According to AM05, ScAuO2 (R-3m) (+3% biaxial strain in the (0001) plane) has a mean atomic volume of 14.2 Å3/atom. At the DFT (PBEsol) level, In3GaP3As (Pm) (at 2 GPa) shows a mean atomic volume of 23.9 Å3/atom. At the MS2 level, TiK2H6 (P-62m, #189) shows a mean atomic volume of 11.3 Å3/atom. At the AM05 level, distrontium silicate (Fddd, #70) shows a mean atomic volume of 15.2 Å3/atom. At the HSE03 level, Mo3NbTaTi (Cmm2, #35) shows a mean atomic volume of 16.2 Å3/atom. According to r2SCAN meta-GGA, Cu2La2Mg2Si3Ge (C2, #5) has a mean atomic volume of 19.3 Å3/atom. At the r2SCAN meta-GGA level, hexagonal SnPt (-1.5% (0001) biaxial strain) shows a mean atomic volume of 19.9 Å3/atom. When unstrained SnPt (P63/mmc) is measured, the volume is 19.91 Å³/atom (diffraction). According to DFT-LDA, Ga4AlAs2Bi3 (Imm2) has a mean atomic volume of 27.0 Å3/atom. According to SevenNet-l3i5 (machine-learned potential), Co2CdMgO4 (R3m, #160) (remark: not the ground state) has a mean atomic volume of 13.3 Å3/atom. According to SevenNet-0 (machine-learned potential), AlRu2Nb (Fm-3m, #225) (uniaxial strain ∥ [001]: +0.8%) has a mean atomic volume of 14.9 Å3/atom. When unstrained AlRu2Nb (Fm-3m) is measured, the volume is 14.43 Å³/atom (diffraction). According to SevenNet-0 (machine-learned potential), Au5Ag3V2 (Amm2, #38) (remark: doubtful: it relaxed to a cell whose proportions differ from the given one's by over 8%) has a mean atomic volume of 17.1 Å3/atom. At the r²SCAN+SOC level, In2YCsBr6 (R3, #146) shows a mean atomic volume of 41.2 Å3/atom. According to LAK, Nb3HfSe6 (R-3, #148) has a mean atomic volume of 25.6 Å3/atom. At the AM05 level, SnFeLa3 (P4mm, #99) shows a mean atomic volume of 27.7 Å3/atom. At the PET-OMAD-S (machine-learned potential) level, CuAg2SiTe4 (I-42m, #121) (uniaxial strain ∥ [001]: +2%) shows a mean atomic volume of 28.0 Å3/atom. At the vdW-DF3-opt1 level, NaKC2N2 (C2/c, #15) shows a mean atomic volume of 18.1 Å3/atom. According to MACE-MPA-0 (machine-learned potential), Fe3Si (Fm-3m) (-2.4% uniaxial strain along [110]) has a mean atomic volume of 11.1 Å3/atom. Experiment gives unstrained Fe3Si (Fm-3m) a volume of 11.34 Å³/atom (diffraction). At the DFT (PBEsol) level, Bi2Ba2O5 (P4/mmm, #123) shows a mean atomic volume of 17.8 Å3/atom. According to r2SCAN meta-GGA, GaMnGe (P4/nmm, #129) (uniaxial strain ∥ [100]: -2.4%) has a mean atomic volume of 15.6 Å3/atom. According to DFT (PBEsol), Ge4Si3C (Pm) (-2.4% biaxial strain in the (100) plane) has a mean atomic volume of 17.9 Å3/atom. According to HSE12, In4Ni3Co (Im-3m, #229) has a mean atomic volume of 15.4 Å3/atom. At the DFT (PBEsol) level, GaIn3SeS3 (Pm, #6) (-1% (001) biaxial strain) (remark: doubtful: it relaxed to a cell whose proportions differ from the given one's by over 8%) shows a mean atomic volume of 22.5 Å3/atom. According to SevenNet-0 (machine-learned potential), Ga2Ni3Mn (P-3m1, #164) (+0.75% (0001) biaxial strain) has a mean atomic volume of 12.4 Å3/atom. At the DFT (PBEsol) level, hafnium monosulfide (I4_1md, #109) shows a mean atomic volume of 16.6 Å3/atom. At the SOGGA11 level, TiSi2C3 (P6_3mc, #186) (uniaxial strain ∥ [0001]: +1%) shows a mean atomic volume of 11.3 Å3/atom. At the HSE06 hybrid DFT level, Zn2HgCdSe4 (P3m1, #156) (at 2 GPa) shows a mean atomic volume of 25.3 Å3/atom. At the BEEF-vdW level, Ta2Mo3VC3 (P3m1) shows a mean atomic volume of 12.8 Å3/atom. At the DFT (PBEsol) level, CdPb4Se2Te3 (R3m, #160) shows a mean atomic volume of 30.0 Å3/atom. According to TM, RbCdIrBrCl5 (P1) has a mean atomic volume of 29.8 Å3/atom. According to DFT (PBEsol), MgAgYLa (P4mm, #99) has a mean atomic volume of 26.2 Å3/atom. According to PET-OMat-S (machine-learned potential), In2CoAgAu2 (P-4m2, #115) (remark: not the ground state) has a mean atomic volume of 21.4 Å3/atom. At the r²SCAN+D4+SOC level, In4BSb5 (Imm2) (+1% biaxial strain in the (001) plane) shows a mean atomic volume of 31.2 Å3/atom.